Calculated properties

With MS-PBEl, we obtain for Rb2AsOF5 (space group I4mm) a ΔEf of -2.27 eV per atom.
Calculations on La2SrIn (space group P4/mmm) with r2SCAN+SOC yield an average Fermi velocity of 1.987 10⁵ m/s.
With B1WC, we obtain for SnPbSi2O8 (space group C2/m) a theoretical minimum direct band gap of 2.538 eV.
Calculations on AgCuHgSiTe4 (space group I-4) with PET-OMat-S (machine-learned potential) yield a lowest ω_opt(Γ) (< 0 if imaginary) of 28.64 1/cm.
With PET-MAD-S 1.6 (machine-learned potential), we obtain for MgAgCu (space group P4/nmm) (remark: without LO-TO splitting) a highest optical phonon frequency at Γ of 259 1/cm.
With PET-MAD-S 1.6+D3(BJ) (machine-learned potential), we obtain for CaYAgSe3 (space group Cmcm) a volume per atom of 24.0 Å^3/atom.
Calculations on MgLuCuP2 (space group P3m1) with r2SCAN meta-GGA yield a ΔEf of -1.02 eV per atom.
With HSE06 hybrid DFT, we obtain for RbNa2TaSe4 (space group I-42m) (under 8 GPa pressure) a theoretical band gap Eg of 2.68 eV.
With HISS, we obtain for iron trigallide (FeGa3) (space group P4_2/mnm) a theoretical band gap Eg of 1.06 eV.
Calculations on WZrSi2 (space group Imm2) with HSE06 hybrid DFT yield a lowest ω_opt(Γ) (< 0 if imaginary) of -27.19 1/cm.
Calculations on Sc3SiC (space group Pm-3m) with DFT-LDA yield an electronic density of states near the Fermi level (within about 0.2 eV) of 0.438 states/eV per atom.
Calculations on K2GaScO4 (space group P2/m) with HSE06 hybrid DFT yield a theoretical minimum direct band gap of 4.942 eV.
With DFT-LDA, we obtain for Ag3CuIn2 (space group Pm) a volume per atom of 17.0 Å^3/atom.
Calculations on Ti3ZnGa3Ge2 (space group P-62m) (in the unit cell of Sc3ZnGa3Ge2) with rSCAN yield an electronic density of states near the Fermi level (within about 0.2 eV) of 0.742 states/eV per atom.
Measurements on Bi2Se2Te (R-3m) find a volume of 29.43 Å³/atom (diffraction). With r2SCAN+D3(BJ), we obtain for skippenite (Bi2Se2Te) (space group R-3m) a volume per atom of 30.8 Å^3/atom.
With PET-MAD-S 1.6 (machine-learned potential), we obtain for LuIn2S4 (space group Imma) a volume per atom of 24.6 Å^3/atom.